Simulation summary

Measurements on unstrained Nb2O5 (orthorhombic, Pbam) find a band gap of 3.5 eV. We ran DFT-PBEsol on diniobium pentoxide (Nb₂O₅) [Pmma] (+2% biaxial strain in the (001) plane, other dimensions held) and found that its theoretical Eg (direct) is 1.962 eV.

We ran AM05 on Pb₃STeSe [C2/m] (+1.2% biaxial strain in the (100) plane) and found that its theoretical Eg (direct) is 0.480 eV.

When ZrPt2Se6 [C2/m] (-2.4% biaxial strain in the (001) plane) is calculated with r2SCAN+D3(BJ), the theoretical Eg (direct) is 0.826 eV.

When Sr₂Sc₂O₅ [P4/mmm] (on the lattice of Sr2Lu2O5) is calculated with HISS, the theoretical Eg (direct) is 4.052 eV.

In the lab, MgO (Fm-3m) at ambient pressure shows a band gap of 7.6 eV. When B2 magnesium monoxide (at 4 GPa) is calculated with DD-RSH-CAM, the theoretical Eg (direct) is 7.228 eV.

We ran r2SCAN+rVV10 on Sn₃CdS₄ [P4̄3m] and found that its theoretical Eg (direct) is 0.735 eV.

We ran DD-r2SCANH on CFN [Pmmn] (at 1.5 GPa) and found that its theoretical Eg (direct) is 10.26 eV.

When HfO₃ [Cmcm] (+0.5% biaxial strain in the (010) plane) is calculated with HSE06+D3(BJ), the theoretical Eg (direct) is 5.532 eV and the median ħω of optical transitions is 11.92 eV.

When GaIn₃AlN₅ [R3m] is calculated with DFT-PBEsol (remark: doubtful: the gap is so narrow that the bands may be crossed or inverted), the theoretical Eg (direct) is 0.099 eV.

We ran r2SCANh on Y2SnGeO7 [Cm] and found that its theoretical Eg (direct) is 5.113 eV.

Experimentally, unstrained ZrS3 (P21/m) has a hole mass of 0.87 m_e (along b, nano-ARPES). Experimentally, unstrained ZrS3 (ZrSe3 type, P21/m) has a smallest direct gap of 2.57 eV (single crystal, E perpendicular to b, optical absorption). When ZrS3 [P21/m] (-1.5% uniaxial strain along [001]) is calculated with HSE06+D3, the theoretical Eg (direct) is 2.061 eV, the hole effective mass mh* harmonically averaged over directions is 0.775 m_0, the strain energy per atom is 0.582 meV per atom and the uniaxial stress (+ tensile, − compressive) is -0.494 GPa.

We ran DFT-HSE06 on B₅PAs₃Sb [R3m] and found that its theoretical Eg (direct) is 2.384 eV.

We ran MVS on CsKCd2As2 [P3m1] (on the lattice of CsKPb2As2) (remark: doubtful: the gap is so narrow that the bands may be crossed or inverted) and found that its theoretical Eg (direct) is 0.043 eV.

We ran rVV10 on C₁₆H₁₄IN₃Se₂ [P1] (remark: doubtful: the cell isn't fully relaxed) and found that its theoretical Eg (direct) is 2.562 eV.

When C6H14N4O6 [P21/c] (+4.5% biaxial strain in the (100) plane, other dimensions held) is calculated with r2SCANh, the theoretical Eg (direct) is 4.511 eV.

When CaGa₂Se₂Te₂ [Cccm] (+3.6% biaxial strain in the (001) plane) is calculated with B3LYP, the theoretical Eg (direct) is 2.206 eV.

When C₂₈H₁₆S₂ [P2₁/c] (at 6 GPa) is calculated with HISS, the theoretical Eg (direct) is 2.753 eV.

When YGa3Al2N6 [C222] is calculated with DFT-HSE06, the theoretical Eg (direct) is 3.757 eV.

When HfCl4 [P2/c] (-1% biaxial strain in the (001) plane) is calculated with HSE06@PBE, the theoretical Eg (direct) is 5.409 eV.

When C6H2B2Cl2Se4 [P-1] is calculated with RS-DDH, the theoretical Eg (direct) is 4.982 eV.

When carbon dioxide (CO₂) [Pbcn] (at 4.5 GPa) is calculated with DFT (LDA) (remark: doubtful: the pseudopotential, basis or grid may have caused an error), the theoretical Eg (direct) is 7.148 eV.

We ran GW (G₀W₀@r2SCAN) on Sr₂SnH₈ [C2/m] and found that its theoretical Eg (direct) is 4.536 eV.

When Kr (Fm-3m) is measured, the band gap is 11.59 eV. When krypton (Kr) [Im3̄m] is calculated with HSE06+D3, the theoretical Eg (direct) is 8.642 eV and the E − E_fcc is 3.76 meV per atom.

When Cd₂Mg₂SeTe₃ [P3m1] is calculated with DFT-HSE06, the theoretical Eg (direct) is 2.038 eV.